DFT results

Calculations on Ba<sub>2</sub>SeH<sub>2</sub> (I4/mmm, No. 139) (biaxially strained by -0.5% in the (100) plane) with HISS (remark: without LO-TO splitting) yield a highest optical phonon frequency at Γ of 889 1/cm.

With r2SCAN meta-GGA, we obtain for BeCdZn<sub>4</sub>S<sub>2</sub>TeSe<sub>3</sub> (P1, No. 1) an ε<sub>s</sub> of 10.

Calculations on potassium hexafluoroarsenate(V) (KAsF<sub>6</sub>) (R-3, No. 148) (-3% uniaxial deformation along [0001]) with DFT (PBEsol) yield a mean atomic volume of 14 A^3/atom. Experiment gives unstrained KAsF6 (R-3) a volume of 14.17 Å³/atom (291 K, diffraction).

With r2SCAN meta-GGA, we obtain for ScPt<sub>2</sub>Cu (I4/mmm, No. 139) a mean density of states in a window of roughly ±0.2 eV centred on E<sub>F</sub> of 0.324 states/eV per atom, an average v<sub>F</sub> of 6.572 10⁵ m/s, a Drude ħω_p (rms average over x, y and z) of 5.185 eV, an unscreened plasma energy in the basal plane of 4.967 eV, an ω<sub>p</sub> ∥ c of 5.595 eV and a ρ<sub>0λ</sub> averaged over transport directions of 13.23 10⁻¹⁶ Ω m².

With PBEsol+DMFT, we obtain for Ti<sub>2</sub>W<sub>2</sub>C<sub>3</sub> (C2/m, No. 12) a maximum long-time d-shell magnetic moment in the paramagnetic phase of 0.000 μB, a largest equal-time local magnetic moment of any d shell of 1.527 μB and an effective mass enhancement of 1.028.

With HISS, we obtain for Co<sub>4</sub>Ni<sub>2</sub>AlIn<sub>5</sub> (I4/mmm, No. 139) (remark: doubtful: the cells may be in different spin or electronic states, so their differences needn't come from the stated change) a mean atomic volume of 14 A^3/atom.

Calculations on ZrZnSi (P-6m2, No. 187) with r2SCAN meta-GGA yield a mean atomic volume of 17 A^3/atom.

With r2SCAN-L, we obtain for WPt<sub>2</sub> (Cmcm, No. 63) a mean density of states in a window of roughly ±0.2 eV centred on E<sub>F</sub> of 0.439 states/eV per atom.

Calculations on HgZn2Te3 (P3m1) with DFT (PBEsol) yield a theoretical band gap of 0.2 eV.

Calculations on AuPdIn2 (Pm) with r2SCAN meta-GGA yield a mean density of states in a window of roughly ±0.2 eV centred on E<sub>F</sub> of 0.401 states/eV per atom, a Drude ħω_p (rms average over x, y and z) of 7.222 eV and a ρ<sub>0λ</sub> averaged over transport directions of 10.13 10⁻¹⁶ Ω m².

Calculations on MgZn<sub>2</sub>O<sub>3</sub> (Immm, No. 71) with MACE-MPA-0 (machine-learned potential) yield a mean atomic volume of 10 A^3/atom.

Calculations on CaWO4 (I41/a) with HSE06 hybrid DFT (remark: without LO-TO splitting) yield a highest optical phonon frequency at Γ of 949 1/cm. As measured, CaWO4 (I41/a) has a highest zone-centre phonon of 910 cm⁻¹ (spontaneous Raman).